Calculated properties

* WIr2 in C2/m: PBEsol formation energy -0.23 eV atom⁻¹
* VFeNiPt in #123, 1/1 superlattice: rSCAN (remark: doubtful: it includes the strain energy of another functional's geometry) formation energy -0.27 eV atom⁻¹
* HfZrTiN in #8, 1/1 superlattice: BEEF-vdW formation energy -0.86 eV atom⁻¹
* ordered Hf2CrZn0.5Cd0.5 in #47, 2/2 superlattice: r2SCAN formation energy 0.05 eV atom⁻¹
* LiNbO3-type MgTiO3 in R3c: r2SCAN formation energy -3.27 eV atom⁻¹; vs experiment: MgTiO3 (R-3): formation enthalpy = -1570 kJ/mol (298 K, Kubaschewski's thermochemical tables)
* Ba2H2O2BrCl in #156, 1/1 superlattice: optPBE-vdW formation energy -2.26 eV atom⁻¹
* Ni2PdPtSi2 in P4mm, 1 + 1 superlattice: LDA formation energy -0.72 eV atom⁻¹
* Co2CuAl2 in I4mm: HSE06 (remark: doubtful: it includes the strain energy of another functional's geometry) formation energy -0.19 eV atom⁻¹
* TiNiPt2Ga2 in #38: PET-OMat-S (machine-learned potential) formation energy -0.56 eV atom⁻¹
* ordered CuAl0.5Ga0.5O2 in #10, 1/1 superlattice: PBEsol formation energy -1.74 eV atom⁻¹
* Nb2NiPt in #25, 1/1 superlattice: LDA (remark: doubtful: it includes the strain energy of another functional's geometry) formation energy -0.38 eV atom⁻¹
* LaAuSbBi in #25: MACE-MPA-0 (machine-learned potential) formation energy -0.72 eV atom⁻¹